Compound  Space group  Case  Theory  Remark  Result  expt.
GePtZr  F$\bar{4}$3m, no. 216  -2% uniaxial deformation along [110]  HSE06@PBE  -  calculated direct band gap 2.215 eV  -
AlAs  -  uniaxial [110] strain of +3%, laterally clamped  GLLB-SC  -  calculated bandgap energy 2.33 eV  unstrained AlAs (F-43m): band gap = 2.16 eV (298 K)
Ga$_3$Pt  Pm$\bar{3}$n, no. 223  -  DFT-r2SCAN  -  density of states within about 0.2 eV of the Fermi energy 0.373 states/eV per atom  -
CsCl-type LiMg  -  -  DFT-PBEsol  -  electron-phonon interaction constant lambda 0.316; mean free path of electrons at 300 K 15.44 nm  -
VZn$_3$  Pm$\bar{3}$m, no. 221  under 4 GPa pressure  DFT (LDA)  -  density of states within about 0.2 eV of the Fermi energy 0.437 states/eV per atom; mean Fermi velocity ⟨v$_F$⟩ 3.933 10⁵ m/s  -
NaI  Fm-3m  -  DFT-PBEsol  -  cell volume per atom 32.9 A^3/atom  volume = 33.90 Å³/atom (diffraction)
RuCuTi2  P4/mmm  -  MACE-MPA-0 (machine-learned potential)  -  bulk elastic modulus 144 GPa  -
BGaP$_2$  R3m, no. 160  under biaxial strain of +1% in the (0001) plane  PBE+D3(BJ)  -  out-of-plane strain ε$_⊥$ for the (0001) orientation -0.328 %  -
fluorite-type LaH2  Fm-3m  +3% biaxial strain in the (001) plane  DFT-r2SCAN  -  ab-plane ρ × λ 18.31 10⁻¹⁶ Ω m²; product of resistivity and electron mean free path along the c direction 16.49 10⁻¹⁶ Ω m²; energy relative to the unstrained structure 7.557 meV/atom; direction-averaged in-plane stress σ$_{ip}$ (positive for tension) 2.698 GPa  -
Ir2P  Fm-3m  -  DFT-PBEsol  -  length of lattice vector a 5.533 Å; ρ 16.29 g/cc; average distance from each atom to its closest neighbor 2.396 Å  a = 5.535 Å (antifluorite), density = 16.163 g/cm³ (x-ray)
ordered Mg$_{0.5}$Zn$_{0.5}$O  P4/mmm, no. 123  under biaxial strain of +2.4% in the (001) plane  DFT-PBEsol  -  hole conductivity effective mass (directional harmonic mean) 0.742 m₀; Hill shear modulus 86.87 GPa; Young's modulus (Voigt–Reuss–Hill average) 218.9 GPa; C11 253.9 GPa; C12 50.47 GPa  -
gamma-TiAl  P4/mmm  +3% biaxial strain in the (001) plane, other dimensions held  DFT-r2SCAN  doubtful  energy relative to the unstrained structure 23.70 meV/atom  -
Ga3P2Sb  I-4m2  -  DFT-PBEsol  -  Debye temperature Θ$_D$ from the average sound velocity 348.1 K  -
CN$_2$Nb$_2$Ti  I4/mmm, no. 139  -  WC  -  density of states within about 0.2 eV of the Fermi energy 0.355 states/eV per atom  -
chalcopyrite-type LiN$_2$P  -  -1% uniaxial deformation along [100]  DFT-r2SCAN  -  calculated bandgap energy 4.36 eV  -
AgCuSn2  P-3m1  -  DFT-PBEsol  -  lowest zone-center optical phonon frequency (negative if imaginary) 98.15 cm^-1  -
rhombohedral N$_3$Na  -  under 10 GPa pressure  DFT-r2SCAN  -  hole conductivity effective mass (directional harmonic mean) 1.669 m₀  -
BInNSb  R3m, no. 160  -  vdW-DF-cx  -  cell volume per atom 17.5 A^3/atom  -
fluorite-type Cl$_2$Sr  -  under biaxial strain of +2% in the (001) plane  LAK  -  energy relative to the unstrained structure 5.330 meV/atom; direction-averaged in-plane stress σ$_{ip}$ (positive for tension) 1.648 GPa  -
ordered Sn$_{0.5}$Ge$_{0.25}$Si$_{0.25}$  P$\bar{4}$m2, no. 115  +3% uniaxial deformation along [001]  MS2  -  cell volume per atom 28.1 A^3/atom  -
AlB2-type ScB2  P6/mmm  +0.75% shear strain between [11-20] and [1-100]  PET-OMat-S (machine-learned potential)  -  energy relative to the unstrained structure 0.415 meV/atom; τ 1.736 GPa  -
Cu$_2$NiRu  I4/mmm, no. 139  -  MACE-MPA-0 (machine-learned potential)  -  Hill shear modulus 63.44 GPa; Young's modulus (Voigt–Reuss–Hill average) 170.8 GPa; C11 222.9 GPa; C12 178.2 GPa; C13 158.4 GPa; C33 226.2 GPa  -
Mg$_2$NNi$_3$  R$\bar{3}$m, no. 166  -  DFT-PBEsol  -  C33 241.1 GPa; C44 38.21 GPa; free-carrier plasma energy averaged over all directions 4.197 eV; intraband plasma energy for polarisation parallel to the basal plane 3.522 eV; c-axis unscreened plasma energy 5.294 eV; ρ$_{0λ}$ averaged over transport directions 12.43 10⁻¹⁶ Ω m²  -
SnGeSi4  I-4m2  +3% biaxial strain in the (001) plane  DFT-PBEsol  -  energy relative to the unstrained structure 16.05 meV/atom; direction-averaged in-plane stress σ$_{ip}$ (positive for tension) 3.669 GPa  -